First-principles data

| Formula | Space group | Case | Functional | Remark | Result | lab value |
|---|---|---|---|---|---|---|
| tetragonal CrF₃K | - | - | r2SCAN+U | - | density 3.35 g/cm³; signed distance to the hull of all other phases (positive above) 46 meV/atom | - |
| MnSe₂Zn(011̄8) slab | R3m, #160 | - | r²SCAN | - | surface energy per unit area 0.46 J/m^2 | - |
| Be2GeSiP4 | I-4 | - | r²SCAN | - | average volume per atom 17.1 A^3/atom | - |
| Co₂Ga₄Mn | P4/mmm, #123 | - | r²SCAN | the magnetic order is undecided | magnetic moment 0.00 μ_B/atom | - |
| alpha-GaO(OH) | Pnma | - | the RPA on the volume (on r2SCAN's orbitals) | - | RPA atomic volume 8.28 A^3/atom | volume = 8.21 Å³/atom (303 K, diffraction) |
| PSbSnZn | Cc, #9 | - | DD-RSH-CAM with spin-orbit coupling | - | offset of the lowest direct gap above the band gap calculated with DD-RSH-CAM 0.00 eV | - |
| O₁₃P₂V₄ | P1, #1 | - | r2SCAN+U | - | computed lowest direct bandgap 1.24 eV | - |
| BaCuO₇V₂ | Pnma, #62 | - | r2SCAN+U | the magnetic order is undecided | magnetic moment 0.09 μ_B/atom | - |
| F₄FeRb | Pmmn, #59 | - | r2SCAN+U | - | formation energy -2.83 eV per atom | - |
| Ni₉Sb₂Ta(001) slab | P4/mmm, #123 | - | r²SCAN | - | surface energy per unit area 1.48 J/m^2 | - |
| La₂SeSn | I4₁/amd, #141 | - | r2SCAN+rVV10 | - | bulk modulus B 59 GPa | - |
| B₂Ba₃Ni₇ | R3̄m, #166 | - | PBEsol+DMFT at 600 K with a fixed double counting | - | smaller of the magnetic-ion shares of the valence and conduction band edge states in DMFT, taken as 0 when no gap exists or a wide band sets it 0.00 % | - |
| AgGa5S8 | P-42m | (001) surface | r²SCAN | - | E_vac − E_VBM 5.47 eV | - |
| Br₂S₂ | Aea2, #41 | - | r2SCAN+D4 | - | density 3.14 g/cm³; signed distance to the hull of all other phases (positive above) -21 meV/atom | - |
| ilmenite MgO₃Sn | - | - | r²SCAN | - | magnetic moment 0.00 μ_B/atom | - |
| phase III Na₂O₄S | - | - | AFQMC on cohesion (with the RPA's size correction) | - | cohesive energy from auxiliary-field quantum Monte Carlo 4.29 eV per atom; fraction of the cohesive energy due to electron correlation 42 % | Na2O4S (Fddd): cohesive energy = 2877.2 kJ/mol (enthalpy of atomisation at 298.15 K) |
| inverse trirutile Cr₂O₆W | - | - | HSE | - | Young's modulus calculated with HSE06 310 GPa; elastic shear modulus μ at the HSE06 level 121 GPa; Heyd–Scuseria–Ernzerhof (HSE06) bulk modulus B 237 GPa; specific modulus 45.2 GPa cm³/g | - |
| B₄FeGd | Pbam, #55 | - | r²SCAN | - | average volume per atom 9.8 A^3/atom | - |
| Ga₂MgS₂Te₂ | R3̄m, #166 | - | r2SCAN+rVV10 | - | magnetic moment 0.00 μ_B/atom | - |
| FeGaMn | P3m1, #156 | - | r²SCAN | - | formation energy -0.15 eV per atom | - |
| thortveitite-type Ca2As2O7 | C2/m | - | r²SCAN | - | G-modulus 39 GPa; modulus of elasticity in tension 102 GPa | - |
| inverse Heusler CoFe₂Ga | - | - | r²SCAN | - | maximum local moment m_max 2.79 μ_B; μ0M 1.59 T; magnitude of the spin polarisation P at the Fermi energy 51 %; magnetic energy difference ΔE = E_other − EFM (lowest-energy other order) 104 meV per magnetic atom | CoFe2Ga (L2_1, Fm-3m): saturation moment per atom = 1.27 μB |
| Fe3Al2Si4 | Cmcm | - | r²SCAN | - | magnetic moment 0.00 μ_B/atom | - |
| MgP₂Sr₂ | Cmc2₁, #36 | - | AFQMC on cohesion (with the RPA's size correction) | - | cohesive energy from auxiliary-field quantum Monte Carlo 3.595 eV per atom; fraction of the cohesive energy due to electron correlation 39 % | - |